DFT (LDA) run on monoclinic CaC2-III finished: atomic volume = 15.0 Å³ per atom; vs measured: CaC2 (P-1): volume = 16.32 Å³/atom (diffraction)
PET-OMAD-S (machine-learned potential) run on InGaS2 (#23) finished: ΔE_f = -0.46 eV atom⁻¹
MACE-MPA-0 (machine-learned potential) run on HgZnSe2 (#156) finished: elastic stiffness coefficient c44 = 14.19 GPa, isotropic Poisson ratio (VRH) = 0.343, longitudinal acoustic velocity (polycrystalline average) = 3.242 km/s, transverse elastic wave velocity in the polycrystal = 1.586 km/s, elastic Debye temperature θ_D = 176.5 K
MS2 run on B2 CoAl (Pm-3m), at 3 GPa finished: average DOS within approximately ±0.2 eV of the Fermi level = 0.308 states/eV per atom, average Fermi velocity = 2.772 10⁵ m/s